First-principles data

| formula | symmetry | case | theory | remark | result | observed |
|---|---|---|---|---|---|---|
| Ba2LaCu3O7 | Pmmm | -0.8% biaxial strain in the (001) plane | WC | doubtful | density of states within about 0.4 eV of the Fermi energy 0.349 states/eV per atom | - |
| TiGe | F-43m | - | PET-OMAD-S (machine-learned potential) | - | volume 24.0 Å³ per atom | - |
| Al2AsSb | R3m | biaxially strained by -2% in the (11-20) plane | CHGNet 0.3.0 (machine-learned potential) | - | volume 25.9 Å³ per atom | - |
| rutile tin dioxide | - | biaxially strained by -3% in the (001) plane | PW91 | without LO-TO splitting | highest optical phonon frequency at Γ 743 cm^-1 | unstrained SnO2 (rutile (cassiterite), P42/mnm): highest zone-centre phonon 773 cm⁻¹ (Raman) |
| Mn2AsCl | P-6m2 | - | r2SCAN+rVV10 | - | total magnetic moment per atom 0.00 μ_B/atom | - |
| GaAl3N4 | Pm | +2.25% biaxial strain in the (001) plane | PW91 | - | calculated Eg (direct) 3.320 eV | Al0.75Ga0.25N (alloy, wurtzite, P63mc): band gap 5.25 eV (film, 300 K, deep-UV photoluminescence) |
| ScIn7N8 | C2/m | uniaxial strain ε = -2% along [001] | rev-vdW-DF2 | doubtful: the gap is so narrow that the bands may be crossed or inverted | calculated Eg (direct) 0.167 eV | - |
| TiMoSe4 | P-6m2 | uniaxial strain ε = -1% along [0001] | DFT-LDA | - | volume 19.9 Å³ per atom | - |
| sodium iodide | Fm-3m | - | rSCAN | - | volume 33.8 Å³ per atom | volume 33.90 Å³/atom (diffraction) |
| GdNi4P2 | P42/mnm | - | PBE+U | - | total magnetic moment per atom 1.02 μ_B/atom | - |
| BiVSe4 | P-6m2 | - | PW91 | - | total magnetic moment per atom 0.16 μ_B/atom | - |
| TiMo3Al2C2 | P3m1 | -1% uniaxial strain along [0001] | MACE-MPA-0 (machine-learned potential) | - | volume 13.3 Å³ per atom | - |
| scandium tantalate | Pc | - | DFT (PBEsol) | - | heat of formation -3.24 eV per atom | - |
| paraelectric lithium niobate | - | P = 20 GPa | PET-MAD-S 1.6+D3(BJ) (machine-learned potential) | - | volume 9.5 Å³ per atom | LiNbO3 (R-3c) at ambient pressure: volume 10.29 Å³/atom (diffraction) |
| Pb2Cd3ZnSe6 | P4/mmm | - | PET-OMAD-S (machine-learned potential) | - | volume 23.8 Å³ per atom | - |
| LuVGe4 | F222 | lattice parameters set to ScVGe4 values | DFT (PBEsol) | - | density of states within about 0.2 eV of the Fermi energy 0.413 states/eV per atom | - |